InGaSe2 (P-3m1) | PBE+D3(BJ) | hole mass (harmonic mean over directions) 0.143 m_e | shear modulus (Hill average) 16.11 GPa | Young's modulus (Hill average) 40.61 GPa | elastic constant C11 74.12 GPa | elastic constant C12 21.77 GPa
ZrCo6Si4Ge2 (P3m1, trigonal) | WC (remark: doubtful: the average over energy may be far from the value at the Fermi level itself, and can even change the other way) | density of states within about 0.4 eV of the Fermi level 0.669 states/eV per atom
Cs2ZrPAs(010) (Immm, orthorhombic), slab thickness = 10.7 Å | RPBE (remark: doubtful: it includes the strain energy of another functional's geometry) | surface energy 0.2 J/m2
Mn3Fe3Ge2 (Amm2, orthorhombic) | PBE | lattice constant a 4.167 Å | lattice constant b 5.156 Å | lattice constant c 8.908 Å
ZnBi2Te4 (R-3m, rhombohedral), atomically thin sheet, layer number N = 1 | rev-vdW-DF2 | energy of formation -0.2 eV/atom
Ni (Fm-3m) | PBEsol | density of states within about 0.4 eV of the Fermi level 1.487 states/eV per atom | spin polarisation near the Fermi level -69.94 % | largest spin moment on one atom 0.683 μB; vs measured: ordered moment = 0.6 μB (for Ni, reduced to saturation at 0 K)
Ge2SSe (P21/m, monoclinic), atomically thin sheet, 2-layer slab | rev-vdW-DF2 | electron affinity 3.7 eV
PbSnSe2 (P4/nmm), (100) surface, 4.3 Å film | PBE | surface energy 0.1 J/m2